{"formula": "Ta3ZrN4", "sg": "P-6m2", "xc": "HSE06", "calculated bandgap energy [eV]": 0.0}
{"formula": "trigonal Al₂GaN₃", "sg": "P-3m1, trigonal", "case": "uniaxially strained by +2% along [11-20]", "xc": "HLE16", "calculated bandgap energy [eV]": 3.0, "experiment": "Al2GaN3 (alloy, P63mc): band gap 4.87 eV (film, optical transmittance and reflectance)"}
{"formula": "orthorhombic Cu₄InPd", "sg": "Cmmm, orthorhombic", "xc": "HSEsol", "calculated bandgap energy [eV]": 0.0}
{"formula": "trigonal BGaInP₃", "sg": "P3m1, trigonal", "case": "under biaxial strain of +1% in the (0001) plane, other dimensions fixed", "xc": "MN15", "calculated bandgap energy [eV]": 2.5}
{"formula": "tetragonal Be₂SSe", "sg": "I-42d, tetragonal", "case": "+1.6% [100] uniaxial strain, lateral dimensions fixed", "xc": "r2SCAN+D3(BJ)", "calculated bandgap energy [eV]": 3.2}
{"formula": "monoclinic LiSe₃V", "sg": "Cm, monoclinic", "xc": "M11", "calculated bandgap energy [eV]": 6.0}
{"formula": "tetragonal Cu₂Pd₂Sn", "sg": "I4mm, tetragonal", "xc": "HSE06", "calculated bandgap energy [eV]": 0.0}
{"formula": "monoclinic AsSrZn", "sg": "C2/m, monoclinic", "case": "constrained to the SrZnP lattice", "xc": "DD-PBE0", "calculated bandgap energy [eV]": 0.8}
{"formula": "orthorhombic Cs₂PdSe₂", "sg": "Immm, orthorhombic", "xc": "RS-DDH+SOC", "calculated bandgap energy [eV]": 2.1}
{"formula": "1T-PtS2", "sg": "P-3m1", "case": "+2.25% shear strain between [1-100] and [0001]", "xc": "HSE06+D3", "calculated bandgap energy [eV]": 1.3, "experiment": "unstrained PtS2 (P-3m1): band gap 0.95 eV (layer-type structure)"}
{"formula": "delafossite silver indium oxide", "sg": "R-3m, rhombohedral", "xc": "PBEsol+D3(BJ)", "calculated bandgap energy [eV]": 0.2, "experiment": "band gap 1.9 eV (α, delafossite)"}
{"formula": "hexagonal GaInO₇Zn₄", "sg": "P6₃/mmc, hexagonal", "case": "uniaxially strained by +3% along [1-100]", "xc": "vdW-DF-cx+U", "calculated bandgap energy [eV]": 1.5, "experiment": "GaInO7Zn4 (amorphous): optical gap 2.85 eV (298 K, nominal target composition, film Zn content differs, Tauc plot)"}
{"formula": "hexagonal tantalum trialuminide", "sg": "P6₃/mmc, hexagonal", "xc": "vdW-DF3-opt2", "calculated bandgap energy [eV]": 0.0, "experiment": "TaAl3 (I4/mmm): band gap 0 eV (metallic, no gap)"}
{"formula": "full-Heusler AuBa₂Sb", "case": "under biaxial strain of +4.5% in the (001) plane, other dimensions fixed", "xc": "rSCAN", "calculated bandgap energy [eV]": 0.8}
{"formula": "trigonal FIrS", "sg": "P3m1, trigonal", "xc": "evGW0@r2SCAN", "calculated bandgap energy [eV]": 2.7}
{"formula": "tetragonal AgCuHf", "sg": "I4mm, tetragonal", "xc": "BEEF-vdW", "calculated bandgap energy [eV]": 0.0}
{"formula": "tetragonal PbVZr", "sg": "I4/mmm, tetragonal", "xc": "HSE06", "calculated bandgap energy [eV]": 0.0}
{"formula": "tetragonal GeIn₂O", "sg": "I-42d, tetragonal", "xc": "HISS", "calculated bandgap energy [eV]": 0.0}
{"formula": "tetragonal Cl₂LiRb", "sg": "P4/nmm, tetragonal", "case": "+2.4% [001] uniaxial strain, lateral dimensions fixed", "xc": "DD-r2SCANH+SOC", "calculated bandgap energy [eV]": 8.3}
{"formula": "hexagonal BaBiLi", "sg": "P6₃/mmc, hexagonal", "xc": "HSE06", "calculated bandgap energy [eV]": 1.1}
{"formula": "triclinic Br₃CdCl₃RbSb", "sg": "P1, triclinic", "case": "+1.6% [100] uniaxial strain, lateral dimensions fixed", "xc": "PBEsol", "calculated bandgap energy [eV]": 3.1}
{"formula": "L12 titanium trialuminide", "case": "uniaxially strained by -0.5% along [110]", "xc": "HSE12s", "calculated bandgap energy [eV]": 0.0, "experiment": "unstrained TiAl3 (phase not stated): band gap 0 eV (metallic, no gap)"}
{"formula": "rhombohedral Br₆LuNa₃", "sg": "R3, rhombohedral", "xc": "HSE06", "calculated bandgap energy [eV]": 5.7}
{"formula": "monoclinic AcNa₂S₄Y", "sg": "P2/m, monoclinic", "case": "P = 4.5 GPa", "xc": "HSE06", "calculated bandgap energy [eV]": 3.2}
{"formula": "ZnSnSe", "sg": "P3m1", "case": "on the lattice of HgSnSe", "xc": "r²SCAN", "calculated bandgap energy [eV]": 0.0}
{"formula": "monoclinic AlGa₃PSb₃", "sg": "Cm, monoclinic", "xc": "HSE06", "calculated bandgap energy [eV]": 0.7}
{"formula": "tetragonal AlH₅K₂", "sg": "P4/mmm, tetragonal", "xc": "PBEsol", "calculated bandgap energy [eV]": 2.1}
{"formula": "orthorhombic AsPRu₄Si₂Sr₂", "sg": "Amm2, orthorhombic", "case": "-3% [010] uniaxial strain, lateral dimensions fixed", "xc": "PBEsol", "calculated bandgap energy [eV]": 0.0}
{"formula": "tetragonal Ga₂Mg₆Sr", "sg": "P4/mmm, tetragonal", "xc": "PBEsol", "calculated bandgap energy [eV]": 0.0}
{"formula": "monoclinic Al₂InN₄Sc", "sg": "C2/m, monoclinic", "case": "P = 6 GPa", "xc": "PBEsol", "calculated bandgap energy [eV]": 1.9}
{"formula": "cubic AuGaLiY", "sg": "F-43m, cubic", "xc": "HSE06", "calculated bandgap energy [eV]": 0.4}
{"formula": "rhombohedral CGeZr₂", "sg": "R3m, rhombohedral", "case": "constrained to the Ti₂GeC lattice", "xc": "HSE06", "calculated bandgap energy [eV]": 0.0}